Simulation summary

At the r²SCAN+rVV10 level, PbSnSSe (R3m, no. 160) shows a mean atomic volume of 27 Å3/atom. According to DFT-PBEsol, scheelite lutetium vanadate (+0.5% biaxial strain in the (110) plane) has a lowest optical-branch frequency at the BZ center (negative for an imaginary mode) of 109.2 cm-1, an average high-frequency dielectric constant of 5.316 and a static refractive index n(0) averaged over directions of 2.306. According to HISS+SOC, LaCuOS (Cmme) has a computed energy gap of 2.8 eV. Measurements on LaCuOS (ZrCuSiAs type, P4/nmm) find a band gap of 3.1 eV (direct). At the BEEF-vdW level, magnesium selenide (MgSe) (P4_2/mnm, no. 136) (remark: without LO-TO splitting) shows a top zone-centre optical mode of 302 cm-1. According to PET-MAD-S 1.6 (machine-learned potential), Cd3ZnS4 (P-4m2, no. 115) has a mean atomic volume of 24 Å3/atom. At the PET-OMat-S (machine-learned potential) level, D022 NbGa3 shows a mean atomic volume of 16 Å3/atom. In the lab, it shows a volume of 15.65 Å³/atom (293 K, diffraction). According to hybrid DFT (HSE06), LiBrF6 (R-3m) (remark: doubtful: two programs disagree under PBEsol) has a mean atomic volume of 17 Å3/atom. According to DFT (r2SCAN), Sc2TeSe (R-3m, no. 166) has an in-plane ρλ product of 17.11 10⁻¹⁶ Ω m², an out-of-plane (c-axis) ρλ product of 56.32 10⁻¹⁶ Ω m² and an energy relative to the P63/mmc phase of 58.09 meV atom⁻¹.